DFT results

At the r²SCANh level, CaSm2O4 (space group Pbam, orthorhombic) (remark: 4f levels left out) shows a calculated direct band gap of 3.88 eV.
At the hybrid DFT (HSE06) level, CoSc2VN4 (space group P-1, triclinic) shows a calculated direct band gap of 1.89 eV and a ρ_calc of 5.17 g/cm³.
According to r²SCAN+U, ZrV2O6 (space group C2/c, monoclinic) has a calculated direct band gap of 0.82 eV.
According to hybrid DFT (HSE06), Cs2MnH9 (space group P6_3/mmc, hexagonal) has a calculated direct band gap of 4.75 eV.
At the hybrid DFT (HSE06) level, Ra2ThO4 (space group Pbam, orthorhombic) shows a calculated direct band gap of 4.33 eV, a ρ_calc of 8.72 g/cm³ and a ΔE vs. competing phases of -3 meV per atom.
At the hybrid DFT (HSE06) level, Pb3Cu3(PO4)4 (space group C2/c, monoclinic) shows a calculated direct band gap of 3.68 eV.
At the r²SCAN+rVV10 level, ErZrSbO5 (space group C2221) (no spin) (remark: 4f levels left out) shows a calculated direct band gap of 3.28 eV.
According to hybrid DFT (HSE06), Na4CdOF4 (space group P4/nmm, tetragonal) has a calculated direct band gap of 3.70 eV and a calculated band gap including spin-orbit coupling of 1.90 eV.
According to r²SCAN+rVV10, CuPt3CrS5 (space group P1) has a calculated direct band gap of 0.59 eV.
According to hybrid DFT (HSE06), MgBeTe2 (space group P3m1, trigonal) has a calculated direct band gap of 2.63 eV.
According to hybrid DFT (HSE06), YThAu2AlSn (space group P-4m2) has a calculated direct band gap of 0.42 eV.
At the B3LYP level, Rb4NaGeO3(NH)(NH2) (space group P-1) shows a calculated direct band gap of 3.20 eV and a ρ_calc of 3.19 g/cm³.
At the hybrid DFT (HSE06) level, NiSc3O6 (space group P-1) shows a calculated direct band gap of 2.48 eV and a ρ_calc of 4.32 g/cm³.
At the r²SCAN+U level, YNiCoO4 (space group Pnma) shows a calculated direct band gap of 2.38 eV.
At the hybrid DFT (HSE06) level, magnesium metaborate (MgB2O4) (space group C2/c, monoclinic) shows a calculated direct band gap of 9.00 eV.
According to hybrid DFT (HSE06), CuGe12Si16P3 (space group P1, triclinic) has a calculated direct band gap of 0.80 eV.
At the r²SCAN+rVV10 level, BaSe2S (space group Cmm2) shows a calculated direct band gap of 1.44 eV.
At the hybrid DFT (HSE06) level, rhombohedral LAO (space group R-3c, rhombohedral) shows a calculated direct band gap of 5.37 eV. Experimentally, it has a band gap of 5.6 eV (single crystal, optical measurement).
At the hybrid DFT (HSE06) level, HgZnAs4 (space group P1, triclinic) shows a calculated direct band gap of 0.65 eV.
According to hybrid DFT (HSE06), Na2AuAs (space group Cmcm, orthorhombic) has a calculated direct band gap of 0.82 eV.
At the DFT (r2SCAN) level, Ba3Ca2O5 (space group P3) shows a calculated direct band gap of 1.87 eV.
At the hybrid DFT (HSE06) level, Ca4GeSi4O14·5H2O (space group P1, triclinic) shows a calculated direct band gap of 5.81 eV.
At the r²SCAN+rVV10 level, Pb2ZrO5 (space group P2_1/c, monoclinic) shows a calculated direct band gap of 1.58 eV.
According to hybrid DFT (HSE06), BaRuO4 (space group P2_1/c, monoclinic) has a calculated direct band gap of 2.50 eV.
According to hybrid DFT (HSE06), MgB3C2N (space group C2/c) has a calculated direct band gap of 1.56 eV.
According to hybrid DFT (HSE06), CsMoO3F (space group I-42m, tetragonal) has a calculated direct band gap of 2.88 eV.
According to DFT (r2SCAN), LiHoCdP2 (space group P-3m1, trigonal) (remark: 4f levels left out) has a calculated direct band gap of 1.60 eV.
According to r²SCANh, BeV4O9 (space group P4/n) has a calculated direct band gap of 2.45 eV, a ρ_calc of 3.81 g/cm³ and a ΔE vs. competing phases of 83 meV per atom.
According to hybrid DFT (HSE06), Fr2RbScF6 (space group Fm-3m, cubic) has a calculated direct band gap of 8.41 eV.
At the hybrid DFT (HSE06) level, scandium trifluoride (ScF3) (space group Pnna, orthorhombic) shows a calculated direct band gap of 8.97 eV.
At the r²SCAN+U+rVV10 level, GaNbO2F4 (space group C2) (no spin) shows a calculated direct band gap of 3.41 eV.
At the hybrid DFT (HSE06) level, BaRuF5 (space group P212121) shows a calculated direct band gap of 2.72 eV.